DFT results

Ag3Au [P-3m1] was studied in DFT (LDA), where its formation energy from the elements equals 0.0 eV per atom.

double perovskite Ba2LiReO6 [Fm-3m] was studied in DFT (LDA), where its volume equals 13 Å3/atom.

A neutral Zr monovacancy in ordered Zr0.5Ti0.5Si2 [Amm2] (30-atom simulation cell) was studied in DFT-r2SCAN, where its average displacement of first-nearest-neighbor atoms away from the defect site equals -0.117 Å and its greatest distance moved by any host atom equals 0.214 Å.

Within RPBE, S on the Br site in strontium hydride bromide (SrHBr) [P4/nmm] (substituted fraction x = 1/16) (remark: doubtful: it includes the strain energy of another functional's geometry) is found to have a substitution energy E_sub of 2.3 eV.

A 2D sheet of rhombohedral chromium(III) chloride (2 layers thick) was studied in DFT (LDA), where its theoretical Eg equals 1.5 eV. When CrCl3 (2D monolayer of edge-sharing CrCl6 octahedra, R-3) is measured, the band gap is 2.68 eV (monolayer, film, 4.3 K, scanning tunnelling spectroscopy).

Within PBE+D3, the (100) face of ordered Mg0.6Zn0.4O [C2/m] (film thickness 4.4 Å) (remark: doubtful: it includes the strain energy of another functional's geometry) is found to have a specific surface energy of 2.8 J m-2.

YInSc8Ga2N12 [C2/m] was studied in PET-MAD-S 1.6 (machine-learned potential), where its volume equals 11 Å3/atom.

Within PBE+D3(BJ), the (110) face of diamond (carbon) (hydrogen-terminated film, 6.3 Å thick) is found to have a conduction band minimum below the vacuum level of 1.1 eV.

Within SevenNet-0 (machine-learned potential), YScAlN3 [P3m1] is found to have a Voigt–Reuss–Hill shear modulus of 86.92 GPa, a Hill-averaged Young's modulus of 228.8 GPa, a C11 of 303.6 GPa, a C12 of 159.3 GPa, a C13 of 141.9 GPa and a C33 of 378.0 GPa.

A neutral Mo vacancy (next to 2 S, 2 Se and 2 Te) in Mo4S3Se2Te3 [Cm] (24-atom cell, from the pure elements) was studied in PET-OMAD-S (machine-learned potential) (remark: doubtful: it includes the strain energy of another functional's geometry), where its defect formation energy equals 4.3 eV.

A neutral Zn interstitial in CdZn5O6 [P3m1] (36-atom cell) was studied in DFT-PBE, where its greatest distance moved by any host atom equals 1.406 Å.

Within PBE+D3(BJ), a 2D sheet of tetragonal tin monoxide (3 layers thick) is found to have a conduction band minimum below the vacuum level of 3.8 eV. Measurements on SnO (P4/nmm) find an electron affinity of 3.8 eV (printed film about 4 nm thick, UPS).

A 2D sheet of tungsten disulfide (WS2) [P6_3/mmc] (1 layer thick) was studied in HSE06@PBE, where its theoretical Eg equals 2.4 eV. In the lab, WS2 (P63/mmc) shows an optical gap of 1.98 eV (nanostructure, 1 layer, room-temperature photoluminescence).

Within DFT-PBEsol, a neutral Se interstitial in ordered CdSe0.5Te0.5 [P-4m2] (+2% biaxial strain in the (001) plane, 32-atom supercell) is found to have a greatest distance moved by any host atom of 1.242 Å.

Within DFT-PBEsol, the (100) surface of Sc2Se2Te [I-4m2] (4.1 Å film) is found to have a specific surface energy of 0.4 J m-2.

Mo4S5Te3 [Pm] was studied in DFT (LDA), where its volume equals 20 Å3/atom.

Within DFT (LDA), the (100) face of Ba2Ca5 [C2/m] (film thickness 6.6 Å) is found to have a theoretical Eg of 0.0 eV.

Within DFT-PBE, Na on the Li site in LiCuO [I4/mmm] (substituted fraction x = 1/12) is found to have a substitution energy E_sub of 1.0 eV.

TiNbCN [R3m] was studied in DFT-PBEsol, where its formation energy from the elements equals -1.2 eV per atom.

Within DFT-PBE, the (10-10) face of Hf2TiCN2 [P-3m1] (film thickness 5.5 Å) is found to have a work function Φ of 3.7 eV.

Within DFT-r2SCAN, the (11-20) face of ordered Ta0.5Nb0.5N [P-6m2] (film thickness 4.4 Å) (remark: doubtful: it includes the strain energy of another functional's geometry) is found to have a specific surface energy of 3.3 J m-2.

Within DFT-PBE, the (11-20) face of ordered GaAs0.5Sb0.5 [R3m] (film thickness 10.4 Å) is found to have an ionization energy of 4.6 eV.

A (11-20) surface slab of cadmium sulfide (CdS) (~8 Å thick) was studied in DFT-PBE, where its ionization energy equals 6.1 eV.

Within DFT-PBEsol, a 2D sheet of NbWTe4 is found to have a mean nearest-neighbour distance of 2.724 Å, a thickness excluding van der Waals radii of 3.830 Å, a unit-cell parameter a of 3.526 Å, a unit cell dimension b of 6.113 Å and an average nearest-neighbor distance around Te (CN = 3) of 2.748 Å.